DFT results

With DFT-LDA, we obtain for triclinic ZrSeTe in P-1 (remark: doubtful: it includes the strain energy of another functional's geometry) a ΔH$_{f}$ of -1.15 eV/atom. With OFR2, we obtain for Sr2BiNbO6 in C2/m a V/N of 14.6 Å³/atom. Calculations on hexagonal intermetallic CaInSn in P6$_{3}$/mmc (P = 2 GPa) with LDA+SOC yield a N(E) within ~0.2 eV of E$_{F}$ of 0.342 states/eV per atom. Calculations on rhombohedral Mn$_{3}$PO$_{7}$ in R3m with optB88-vdW yield a net magnetization of 1.09 μB per atom. With rSCAN, we obtain for cubic intermetallic NbRuCo$_{4}$ in F-43m a theoretical band gap E$_{g}$ of 0.00 eV. Calculations on ZnGa2Se4 in Fd-3m with N12 yield a theoretical min. direct gap of 0.585 eV. Experimentally, ZnGa2Se4 (defective stannite, I-42m) has a band gap of 2.44 eV (single crystal, 0 K, temperature-dependent optical absorption). Calculations on tetragonal Li$_{3}$BiSe$_{4}$ (lithium bismuth selenide) in I4/mmm with PET-MAD-S 1.6 (machine-learned potential) yield a ΔH$_{f}$ of -0.73 eV/atom. Calculations on Zr2ScRu3 in Immm with r2SCAN meta-GGA yield a ρ$_{calc}$ of 8.449 g/cm3, a nearest-neighbor distance averaged over all atoms of 2.651 Å, an a of 3.223 Å, a unit-cell parameter b of 4.523 Å, a c of 14.31 Å and an average distance from the Ru site to its first coordination shell of 2.926 Å. With r2SCAN meta-GGA, we obtain for WPtGe in Pnma a N(E) within ~0.4 eV of E$_{F}$ of 0.570 states/eV per atom, a Hill shear modulus of 70.63 GPa, an E$_{Hill}$ of 193.2 GPa, a ν$_{VRH}$ of 0.368, a v$_{L}$ (polycrystal) of 4.529 km s⁻¹ and a transverse sound velocity v$_{t}$ of the polycrystalline aggregate of 2.073 km s⁻¹. With r2SCAN meta-GGA, we obtain for D023 MnPd$_{3}$ ((100) biaxial strain, ε = -1%) a N(E) within ~0.2 eV of E$_{F}$ of 0.702 states/eV per atom, a spin polarisation of the electronic states near the Fermi level of -30.50 %, a largest local magnetic moment (spin contribution) of 4.177 μB, an energy relative to the unstrained structure of 1.399 meV atom⁻¹ and an average in-plane stress (tensile positive) of -1.600 GPa. In experiments on unstrained MnPd3 (long-period Cu3Au-type superlattice, I4/mmm), the ordered moment is 4.1 μB (powder, for Mn, neutron diffraction). Calculations on monoclinic MoZrTiSe$_{6}$ (molybdenum zirconium titanium selenide) in Cm with r2SCAN+rVV10 yield a V/N of 22.3 Å³/atom. Calculations on Sc4Ag2TlAl in R-3m with PET-OMat-S (machine-learned potential) yield a lowest zone-center optical phonon frequency (negative if imaginary) of 52.56 1/cm.